Computed values

[DFT-PBEsol] trigonal MoNiCu (P3m1), same cell size and shape as CoNiCu: electronic density of states near the Fermi level (within about 0.2 eV) = 0.925 states/eV per atom, mean Fermi velocity ⟨vF⟩ = 4.502 10⁵ m/s
[DFT-r2SCAN] hexagonal ordered FeSn₀.₅Si₀.₅ (P-6m2): electronic density of states near the Fermi level (within about 0.4 eV) = 0.575 states/eV per atom, spin polarization P close to the Fermi level = -18.99 %, maximum site-projected spin moment = 2.026 μ_B
[DFT-PBE] Ag (Fm-3m): electronic density of states near the Fermi level (within about 0.2 eV) = 0.262 states/eV per atom, mean Fermi velocity ⟨vF⟩ = 14.22 10⁵ m/s
[DFT (LDA)] cubic Zr₃Sc (Pm-3m): mean Fermi velocity ⟨vF⟩ = 3.282 10⁵ m/s
[DFT-PBE] Pb3ZrHf2O9 (P-3m1): atomic volume = 14.5 Å^3/atom
[DFT-PBE] trigonal Co₅Ag₆Cu (P3m1): magnetic moment = 0.74 μ_B/atom
[DFT-PBE] tetragonal ScH₂F (P4/mmm), same cell size and shape as InH₂F: Voigt–Reuss–Hill shear modulus = 21.59 GPa, aggregate Young's modulus Y (VRH) = 56.07 GPa, C11 = 131.7 GPa, C12 = 6.91 GPa, C13 = 1.69 GPa
[BLYP] HfO2 (P42/nmc), at 8 GPa: minimum optical phonon frequency ω_min at the Γ point (imaginary modes negative) = 64.26 1/cm
[DFT-PBE] tetragonal AgCuSn (I4mm), under 16 GPa pressure: electronic density of states near the Fermi level (within about 0.2 eV) = 0.251 states/eV per atom, mean Fermi velocity ⟨vF⟩ = 11.10 10⁵ m/s
[EAM (force field)] rhombohedral Ti₂Al₃ (R-3m) (remark: without LO-TO splitting): highest-frequency Γ mode without LO–TO splitting = 266 1/cm
[PBE+D3(BJ)] BaZnF4 (R-3m), at 10 GPa: atomic volume = 13.8 Å^3/atom; vs observed: BaZnF4 (Cmc21) at ambient pressure: volume 14.79 Å³/atom (10 K, diffraction)
[MACE-MPA-0 (machine-learned potential)] rhombohedral CoPd (R-3m): atomic volume = 13.5 Å^3/atom
[DFT-r2SCAN] Sr2HfRuO6 (P4/mbm), +2% biaxial strain in the (001) plane: perpendicular strain ε⊥ along the (001) normal = -1.114 %
[DFT-HSE06] double perovskite Ba₂NaReO₆: computed electronic band gap = 3.14 eV
[DFT-PBE] VNiSi (F-43m): minimum optical phonon frequency ω_min at the Γ point (imaginary modes negative) = 268.4 1/cm
[BLYP] 2H-SiC (P63mc): average electron effective mass = 0.39 m₀; vs observed: SiC (phase not stated): electron mass 0.6 m_e (mean value)
[DFT-r2SCAN] CdMg2ZnS3Se (Cm), -2.4% biaxial strain in the (001) plane: average electron effective mass = 0.22 m₀
[PET-OMat-S (machine-learned potential)] tetragonal CaFeCoAs₂ (I-4m2): atomic volume = 16.7 Å^3/atom
[MACE-MPA-0 (machine-learned potential)] Mg3SnO4 (Cmmm): atomic volume = 11.5 Å^3/atom
[revPBE+D3(BJ)] trigonal Te: Voigt–Reuss–Hill shear modulus = 29.92 GPa, aggregate Young's modulus Y (VRH) = 73.46 GPa, C11 = 70.77 GPa, C12 = 13.69 GPa, C13 = 40.14 GPa, C33 = 99.83 GPa; vs observed: shear modulus 15.7 GPa (A8), Young's modulus 41 GPa, C11 32.7 GPa (trigonal, single crystal), C12 8.45 GPa (single crystal), C13 24.5 GPa (single crystal), C33 72.2 GPa (single crystal, 295 K, sound velocity)
[DFT (LDA)] hexagonal ordered Cd₀.₅Zn₀.₅ (P-6m2): incompressibility = 61 GPa
[DFT-PBE] layered hexagonal AlN (P63/mmc), +0.75% biaxial strain in the (10-10) plane (remark: without LO-TO splitting): highest-frequency Γ mode without LO–TO splitting = 675 1/cm; vs observed: AlN (F-43m): highest zone-centre phonon 646 cm⁻¹ (film, infrared spectroscopic ellipsometry)
[DFT (LDA)] NiAs-type FeTe, starting from the orthorhombic Pnma phase (remark: doubtful: it includes the strain energy of another functional's geometry): ΔE relative to P63/mmc = -1.23 meV/atom
[PET-OMAD-S+D3(BJ) (machine-learned potential)] Hf2S3Se (P3m1): incompressibility = 46 GPa